Simulation summary

When Li2Ca2Mg2O5 (space group P-3m1) is calculated with PBE, the volume is 10.9 Å³ per atom.
We ran r2SCAN+D3(BJ) on HfPtTe4 (space group P2/m) and found that its volume is 29.0 Å³ per atom.
When Ho$_{9}$V$_{4}$B (space group Cmcm) is calculated with PBE, the volume is 23.9 Å³ per atom.
When CoNi$_{3}$Cu$_{8}$ (space group Pm$\bar{3}$m) ((110) in-plane biaxial strain of -3.6%) is calculated with EAM (force field), the volume is 14.0 Å³ per atom.
We ran PBE on MnNi6Al (space group P4/mmm) and found that its volume is 11.3 Å³ per atom.
We ran PBE on Cr$_{3}$Fe$_{3}$Ga$_{2}$C$_{2}$ (space group P$\bar{4}$m2) and found that its volume is 11.2 Å³ per atom.
Experimentally, unstrained Pt5Se4 (P21/c) has a volume of 18.35 Å³/atom (diffraction). We ran PET-OMat-S (machine-learned potential) on Pt5Se4 (space group P21/c) (-4.5% biaxial strain in the (001) plane) and found that its volume is 18.3 Å³ per atom.
When B2 IrAl (space group Pm-3m) is calculated with SevenNet-0 (machine-learned potential), the volume is 13.8 Å³ per atom.
In the lab, unstrained AlSb (F-43m) shows a volume of 28.86 Å³/atom (diffraction). When aluminum antimonide (AlSb) (space group Pmmn) ((100) in-plane biaxial strain of +0.8%) is calculated with PBEsol, the volume is 23.4 Å³ per atom.
When Ta$_{2}$Nb$_{3}$N$_{5}$ (space group C2/m) (P = 16 GPa) is calculated with PBEsol, the volume is 10.1 Å³ per atom.
In experiments on BaTiO3 (R3m), the volume is 12.83 Å³/atom (diffraction). When rhombohedral barium titanate is calculated with PET-OMat-S (machine-learned potential), the volume is 13.6 Å³ per atom.
When Pb$_{6}$SSe$_{3}$Te$_{2}$ (space group Pm) (uniaxially strained by -1.5% along [001]) is calculated with GFN1-xTB (tight binding), the volume is 26.9 Å³ per atom.
When unstrained K2ReBr6 (Fm-3m) is measured, the volume is 31.65 Å³/atom (diffraction). We ran PBE on cubic potassium hexabromorhenate (space group Fm$\bar{3}$m) ((111) in-plane biaxial strain of -2%) (remark: not the ground state) and found that its volume is 32.7 Å³ per atom.
We ran MACE-MPA-0 (machine-learned potential) on La$_{5}$YO$_{9}$ (space group Cm) ((010) in-plane biaxial strain of -1.2%) and found that its volume is 15.9 Å³ per atom.
When TaAl$_{2}$ (space group P6$_{2}$22) (P = 12 GPa) is calculated with EAM (force field), the volume is 16.0 Å³ per atom.
We ran PBEsol on PbSnSSe (space group Pmm2) and found that its volume is 26.4 Å³ per atom.
When W$_{3}$MoTe$_{8}$ (space group P$\bar{6}$m2) is calculated with rVV10, the volume is 26.6 Å³ per atom.
When LiMn$_{2}$InTe$_{4}$ (space group I$\bar{4}$2m) is calculated with MACE-MPA-0 (machine-learned potential), the volume is 33.1 Å³ per atom.
In the lab, NaBr (Fm-3m) shows a volume of 26.65 Å³/atom (305 K, diffraction). We ran PBE on rock-salt sodium bromide and found that its volume is 27.5 Å³ per atom.
We ran LDA on TiVS$_{3}$Se (space group P3m1) (remark: doubtful) and found that its volume is 17.4 Å³ per atom.
We ran PBEsol on ThAu (space group Cmcm) and found that its volume is 25.1 Å³ per atom.
We ran rev-vdW-DF2 on PbCdSnTe$_{4}$ (space group R3m) (uniaxially strained by -3% along [0001]) and found that its volume is 31.3 Å³ per atom.
When GaAlNP (space group R3m) (P = 6 GPa) is calculated with PBE, the volume is 15.1 Å³ per atom.
We ran SevenNet-0 (machine-learned potential) on In$_{2}$AlGaO$_{6}$ (space group Cm) ((100) in-plane biaxial strain of -1.5%) and found that its volume is 12.4 Å³ per atom.
When Bi$_{4}$O$_{4}$Cl$_{3}$Br (space group Amm2) ((001) in-plane biaxial strain of +1.5%) is calculated with SevenNet-0+D3(BJ) (machine-learned potential), the volume is 19.2 Å³ per atom.
Measurements on ScAlO3 (Pnma) find a volume of 9.30 Å³/atom (diffraction). We ran rigid-ion Morse (force field) on scandium aluminate (ScAlO$_{3}$) (space group R$\bar{3}$c) and found that its volume is 9.8 Å³ per atom.
When TaMo$_{5}$N$_{6}$ (space group C2/m) is calculated with PBEsol, the volume is 9.9 Å³ per atom.
When LaTaO4 (Cmc21) is measured, the volume is 13.70 Å³/atom (diffraction). We ran MACE-MPA-0 (machine-learned potential) on lanthanum tantalate (LaTaO$_{4}$) (space group Cmmm) and found that its volume is 15.0 Å³ per atom.
We ran r2SCAN on YScAlN$_{3}$ (space group Imm2) (uniaxially strained by +2.4% along [001]) and found that its volume is 11.8 Å³ per atom.
We ran PBE on GeSiO$_{4}$ (space group P2$_{1}$) ((001) in-plane biaxial strain of -1.5%) and found that its volume is 15.1 Å³ per atom.
When TlBPAs (space group R3m) ((11$\bar{2}$0) in-plane biaxial strain of -1%) is calculated with PBEsol, the volume is 19.5 Å³ per atom.
We ran GFN1-xTB (tight binding) on NbMoS2Se2 (space group P-6m2) (-1.5% biaxial strain in the (0001) plane) (remark: doubtful: it relaxed to a cell whose proportions differ from the given one's by over 8%) and found that its volume is 17.1 Å³ per atom.